Computed values

crystal, system, measured, method, formation energy [eV/atom]
NiAs-type titanium monoantimonide, initial symmetry P63/mmc, "formation enthalpy -127 kJ/mol (give or take 0.025, at 298 K, by direct synthesis calorimetry)", GGA-PBEsol, -0.51